1. TiHf₃N₄ [Pm3̄m, No. 221], Nb on the Ti site, 1/4 substitution: DFT (PBEsol) substitutional energy 1.3 eV
2. OsCuO₃ [R3̄c, No. 167]: SevenNet-0 (machine-learned potential) formation enthalpy -0.7 eV/atom
3. NbSn2S6 [P-3m1]: DFT (PBE) DOS near EF (about ±0.4 eV) 0.229 states/eV per atom
4. MoTaTe₄ [P6̄m2, No. 187], neutral Ta-on-Mo antisite, 24-atom supercell, referenced to the pure elements: DFT-LDA (remark: doubtful: it includes the strain energy of another functional's geometry) defect formation enthalpy ΔHf -0.3 eV
5. Bi2Sb2Se3Te3 [Cm]: PBE+D3(BJ) computed band gap 0.2 eV
6. TiHfC₂ [R3̄m, No. 166], (112̄0)-oriented surface, 9.6 Å thick film: DFT (PBE) mean nearest-neighbour (NN) spacing 2.125 angstrom, film thickness (nucleus to nucleus) 7.852 angstrom, separation of the closest pair of atoms 2.040 angstrom
7. Mg2SiO4 [P-3m1], N substituting for O (site 2 of 2), 1 in 24: HSEsol computed largest gap near EF 2.948 eV, computed E_LUMO − E_HOMO 2.749 eV, total spin magnetic moment of the cell 1 μB, largest single-site spin moment (m_max) 0.533 μB [measured: undoped Mg2SiO4 (forsterite, Pnma): band gap = 7.8 eV]
8. AlCu [P4/mmm]: PW91 DOS near EF (about ±0.2 eV) 0.330 states/eV per atom, average electron speed at the Fermi level 9.483 10⁵ m/s
9. scrutinyite-type stannic oxide, (001)-oriented surface, 13.1 Å thick film: DFT-LDA (remark: doubtful: it includes the strain energy of another functional's geometry) surface energy per unit area 1.8 J m-2
10. SnPbSb₂ [R3m, No. 160]: DFT-LDA mean atomic volume 29 Å^3/atom
11. SrHfSbBi [R3m, No. 160], (112̄0)-oriented surface, 4.3 Å thick film: optB88-vdW E_vac − E_VBM 4.3 eV
12. YNbO4 [P2/c]: r2SCAN meta-GGA mean atomic volume 12 Å^3/atom [measured: YNbO4 (C2/c): volume = 12.36 Å³/atom (diffraction)]